Calculated properties

HSE06 run on monoclinic CsKLi₂ZrSe₄ in P2, #3 finished: energy of formation = -1.45 eV/atom
PBEsol run on K2LiInCl6 in P-3m1 finished: energy of formation = -1.67 eV/atom
HSE06 run on orthorhombic Lu₄S₃O₄ in Amm2, #38 (remark: doubtful: it includes the strain energy of another functional's geometry) finished: energy of formation = -2.98 eV/atom
PBEsol run on hexagonal CsLiS in P6₃/mmc, #194 (remark: doubtful) finished: hole mass (harmonic mean over directions) = 0.892 m_e
vdW-DF2 run on ScSb3SeTe5 in R3m finished: mean electron mass = 0.18 m_e
r²SCAN+D3(BJ) run on InGa2B2As5 in R3m, at 6 GPa finished: volume = 18.6 Å³/atom
PBEsol run on orthorhombic LaCoC₂ in Amm2, #38 finished: volume = 13.2 Å³/atom
r²SCAN run on orthorhombic Na₄AgI₅ in Immm, #71 finished: volume = 32.6 Å³/atom
r²SCAN run on orthorhombic BaMgSe₂ in Cmcm, #63 finished: hole mass (harmonic mean over directions) = 0.628 m_e
HSE06 run on orthorhombic La₂ZnSn in Pmm2, #25 finished: lowest optical phonon at the zone centre (negative if imaginary) = 27.81 cm⁻¹
HSE06 run on AgAlS2 in R-3m finished: theoretical band gap = 2.62 eV; vs experimental value: AgAlS2 (I-42d): band gap = 3.13 eV (single crystal, room-temperature gap)
r²SCAN run on monoclinic Mg₃ZnS₂Te₂ in C2, #5 finished: static permittivity = 7.8
rVV10 run on Pb2Sb2STe4 in R3m finished: lowest optical phonon at the zone centre (negative if imaginary) = 19.00 cm⁻¹
PBEsol+D3 run on ZnSb2Se in R3m finished: elastic constant C44 = 14.74 GPa, Poisson's ratio (Hill average) = 0.332
r²SCAN run on tetragonal Ba₂TaSnO₆ in P4/mmm, #123, at a pressure of 8 GPa finished: lattice constant a = 4.085 Å, lattice constant c = 8.173 Å, density = 8.161 g/cm³, mean distance to the nearest neighbour = 2.188 Å, shortest distance from O to its first shell of neighbours = 1.965 Å, longest distance from O to its first shell of neighbours = 2.043 Å
r²SCAN run on tetragonal Sr₂TiRuO₆ in I4/m, #87, at a pressure of 5 GPa finished: net moment = 0.20 μB/atom